At the DFT-PBEsol level, tetragonal zirconium nitride (Zr2N) (space group P42/mnm, No. 136) (-3% equibiaxial strain in (001)) shows a calculated bandgap of 0.0 eV.

At the HSEsol level, ScInN2 (space group R-3m) (at 2 GPa) shows a calculated bandgap of 3.1 eV.

According to GW (G0W0 from PBE), trigonal copper bismuth oxide (CuBiO2) (space group P3m1, No. 156) (under an applied pressure of 8 GPa) has a calculated bandgap of 1.5 eV.

According to HSE06@PBE, hexagonal lanthanum silver tin sulfide (La3AgSnS7) (space group P63, No. 173) has a calculated bandgap of 3.3 eV.

At the HSE06@PBE level, tetragonal HfZrGe2O8 (space group I-4, No. 82) (+2% equibiaxial strain in (100)) shows a calculated bandgap of 5.6 eV.

At the DFT-HSE06 level, cubic Al4SbAs3 (space group P-43m, No. 215) shows a calculated bandgap of 1.4 eV.

At the HSE06@PBE level, a nanosheet of BiSbS3 shows a calculated bandgap of 1.2 eV.

At the DFT-PBEsol level, BaLiAgGeSe4 (space group I-4) (+1% uniaxial strain along [001]) shows a calculated bandgap of 0.6 eV.

At the DFT-PBEsol level, rhombohedral PdCoOSe (space group R3m, No. 160) (ε_[0001] = -0.75%, uniaxial) shows a calculated bandgap of 0.0 eV.

At the DFT-r2SCAN level, orthorhombic Ag-Cu-Sn compound Ag3Cu3Sn2 (space group Pmm2, No. 25) (+1.5% equibiaxial strain in (001)) shows a calculated bandgap of 0.0 eV.

According to DFT-PBE, trigonal scandium copper indium oxide (ScCu2InO4) (space group P312, No. 149) (constrained to the ScCu2GaO4 lattice) has a calculated bandgap of 1.5 eV.

According to GW (G0W0 from PBE), hexagonal trilithium antimonide (space group P63/mmc, No. 194) (under an applied pressure of 4.5 GPa) has a calculated bandgap of 0.9 eV. Measurements on Li3Sb (hexagonal, P63/mmc) find a band gap of 1.0 eV (n-type).

At the GW (G0W0 from PBE) level, B2NP (space group R3m) (+2% biaxial strain in the (0001) plane) shows a calculated bandgap of 1.5 eV.

At the DFT-HSE06 level, trigonal barium strontium titanium oxide (BaSr2Ti3O9) (space group P-3m1, No. 164) (+0.75% equibiaxial strain in (0001)) shows a calculated bandgap of 3.2 eV.

At the GW (G0W0 from LDA) level, tetragonal silicon(IV) sulfide (space group I-42d, No. 122) shows a calculated bandgap of 4.1 eV.

At the DFT-PBEsol level, TaW5CN5 (space group P3m1) (on the lattice of TaNb5CN5) shows a calculated bandgap of 0.0 eV.

According to DFT-HSE06, 1T-hafnium(IV) selenide has a calculated bandgap of 0.9 eV. In the lab, it shows a band gap of 1.13 eV (1T octahedral layered).

According to DFT-PBEsol, tetragonal lead titanium tin oxide (PbTi2SnO6) (space group P4mm, No. 99) (-0.75% equibiaxial strain in (110)) has a calculated bandgap of 0.8 eV.

According to GW (G0W0 from PBE), cubic Si5Ge3 (space group P-43m, No. 215) (-1.2% equibiaxial strain in (111)) has a calculated bandgap of 0.8 eV.

According to DFT-PBE, rutile SnO2 (space group P42/mnm) has a calculated bandgap of 1.0 eV. In experiments on SnO2 (P42/mnm), the band gap is 3.6 eV (bulk).

According to DFT-HSE06, perovskite-type rubidium niobate (space group Amm2, No. 38) (-3% equibiaxial strain in (001)) has a calculated bandgap of 3.6 eV.

According to HSE06@PBE, monoclinic In2Sb2Se3Te3 (space group Cm, No. 8) has a calculated bandgap of 0.5 eV.

At the DFT-HSE06 level, a sheet of Bi2Sb4Se3Te6 (+1% biaxial strain in its plane) shows a calculated bandgap of 1.0 eV.

At the GW (G0W0 from PBE) level, hexagonal Al2SeS (space group P-6m2, No. 187) (under an applied pressure of 1 GPa) shows a calculated bandgap of 2.0 eV.

At the HSEsol level, monoclinic Lu4In4AlGaN10 (space group Pm, No. 6) (constrained to the Sc4In4AlGaN10 lattice) shows a calculated bandgap of 2.9 eV.

At the DFT (LDA) level, monoclinic Ge2Si4C (space group Cm, No. 8) shows a calculated bandgap of 0.0 eV.

At the DFT-r2SCAN level, Ni2CuZn3 (space group P4/mmm) shows a calculated bandgap of 0.0 eV.

According to DFT-PBE, R-phase bismuth iron oxide (+1% equibiaxial strain in (0001)) (remark: doubtful) has a calculated bandgap of 1.0 eV.

According to HSE03, a nanosheet of HfSnS2Se2 has a calculated bandgap of 0.5 eV.

At the RPBE level, monoclinic titanium tin oxide (Ti2SnO6) (space group C2, No. 5) shows a calculated bandgap of 3.7 eV.

According to GW (G0W0 from PBEsol), ScGaN2 (space group P3m1) (at 3 GPa) has a calculated bandgap of 3.0 eV.

At the PBE0@PBE level, YInAlN3 (space group I4mm) (at 2.5 GPa) shows a calculated bandgap of 2.8 eV.